formula  space group  system  measured  theory  remark  result
BiInF6  #143  -  -  SevenNet-l3i5 (machine-learned potential)  doubtful: it relaxed to a cell whose proportions differ from the given one's by over 8%  aggregate shear-wave velocity VS 1.759 km/s; Debye temperature from elastic constants 214.2 K
Hf3Ge2  #127  under 2.5 GPa  Hf3Ge2 (P4/mbm) at ambient pressure: band gap = 0 eV (metallic, no gap)  r²SCAN  -  computed VBM–CBM gap 0.00 eV
MnPt2Zn  R-3m  -  -  SOGGA11  -  DOS within ~0.4 eV of EF 0.498 states/eV per atom; maximum atom-resolved spin moment 3.729 μB
Co3Ni3Cu  Cm  on the lattice of Co3Pt3Cu  -  r²SCAN  -  computed VBM–CBM gap 0.00 eV
Cu2AlInO4  R-3m  -  -  SevenNet-l3i5 (machine-learned potential)  -  G_VRH 46.82 GPa; E_Hill 126.9 GPa; c11 184.4 GPa; c12 93.30 GPa; c13 104.1 GPa; c33 442.2 GPa
tetragonal calcium titanium trioxide  -  -  CaTiO3 (Pnma): band gap = 3.24 eV (powder, diffuse reflectance)  TASK  -  computed VBM–CBM gap 3.13 eV
Sc3Hf2N4  #166  -  -  PBEsol  -  formation energy from the elements -1.83 eV per atom
CsKMgPb  #40  -  -  r²SCAN  -  density 3.728 g/cm³; average nearest-neighbor distance 3.390 angstrom; a-axis length 6.789 angstrom; b-axis length 9.054 angstrom; unit-cell edge length c 11.70 angstrom; minimum Pb–neighbor distance d_min 2.831 angstrom
Au8Ba2Bi3Sb  #6  -  -  PBEsol  -  average distance from the Au site to its first coordination shell 2.994 angstrom
Ta3In2Se6  #155  -  -  PBEsol  -  a-axis length 5.955 angstrom; unit-cell edge length c 24.61 angstrom; density 8.214 g/cm³; average nearest-neighbor distance 2.686 angstrom
KRbU2O6  #225  -  -  HSE06  doubtful: the result may have an error that comes from the set-up or the analysis  median photon energy of the optical transitions 10.40 eV
Cu2InGaO4  #166  -  -  r²SCAN  -  G_VRH 46.78 GPa; E_Hill 127.3 GPa; c11 200.3 GPa; c12 92.53 GPa; c13 111.1 GPa
hcp aluminium  #194  -0.8% uniaxial strain parallel to [0001]  unstrained Al (Fm-3m): band gap = 0 eV (a metal, no gap)  HSE06  -  computed VBM–CBM gap 0.00 eV
Ru3Ni3Ge2Si2  #8  (010)-plane biaxial strain: +1%  -  r²SCAN  -  computed VBM–CBM gap 0.00 eV
tetragonal triuranium silicide  -  (100)-plane biaxial strain: +1.2%  unstrained U3Si (I4/mcm): density = 15.6 g/cm³; unstrained U3Si (U3Si type, body-centered tetragonal, I4/mcm): a = 6.029, c = 8.697 Å  r²SCAN  -  unit-cell edge length c 8.637 angstrom; density 16.02 g/cm³; average nearest-neighbor distance 2.870 angstrom; shortest center-to-vertex distance in the Si coordination polyhedron 2.956 angstrom; longest Si bond length in the first coordination shell 3.035 angstrom; strain along the (100) plane normal -0.683 %
NaGaCl3Br  #1  -  -  PBEsol  -  B0 7 GPa